How well do first-principles methods describe C4H18Cl4CoN8O4 (P21/c)?

Volume
- calculated, r²SCAN+rVV10: 9.9 Å³/atom
- experiment: 10.38 Å³/atom (293 K, diffraction)